Q: What does HSE06 give for CsNbS4Tl2 (I-42m, #121)?
A: The calculated bandgap is 3.4 eV.

Task: estimate the HSE06 result for bismuth niobate (BiNbO4) (C2/c, #15) (+1.5% biaxial strain in the (010) plane, other dimensions held).
Answer: calculated bandgap 3.9 eV
Experimentally, unstrained BiNbO4 (phase not stated) has a band gap of 2.6 eV.

Task: estimate the HSE06 result for Ni3Pd2Al (C2/m).
Answer: calculated bandgap 0.0 eV

Task: estimate the HSE06+D3 result for ZrSnTe4 (Cmc21) (+2.25% uniaxial strain along [010], other dimensions held).
Answer: calculated bandgap 0.7 eV

Task: estimate the HSE06 result for ordered HgSe0.75Te0.25 (R3m, #160) (+1% biaxial strain in the (0001) plane).
Answer: calculated bandgap 0.0 eV

Q: What does HSE12 give for wolframite-type gallium tantalate?
A: The calculated bandgap is 5.6 eV.
Experimentally, it has a band gap of 4.61 eV (powder, diffuse reflectance).

Task: estimate the GLLB-SC result for tin disulfide (SnS2) (Fd-3m, #227) (at 3 GPa).
Answer: calculated bandgap 2.3 eV
When SnS2 (P-3m1) is measured, the band gap is 2.1 eV (n-type).

Task: estimate the HSE06 result for LiSe3Ta (R3c, #161).
Answer: calculated bandgap 1.4 eV

Q: What does PBEsol give for ordered GaSe0.5S0.5 (P2/m, #10) (-1% uniaxial strain along [010])?
A: The calculated bandgap is 1.3 eV.

Q: What does BLYP give for GaIr2Mn2SiTi2 (C222, #21) (spins up-up-down)?
A: The calculated bandgap is 0.0 eV.

Q: What does MGGAC give for Cu2Fe (P2_1/m, #11) (remark: not the ground state)?
A: The calculated bandgap is 0.0 eV.

Task: estimate the PBEsol result for RhW (Amm2, #38).
Answer: calculated bandgap 0.0 eV
When RhW (phase not stated) is measured, the band gap is 0 eV (a metal, no gap).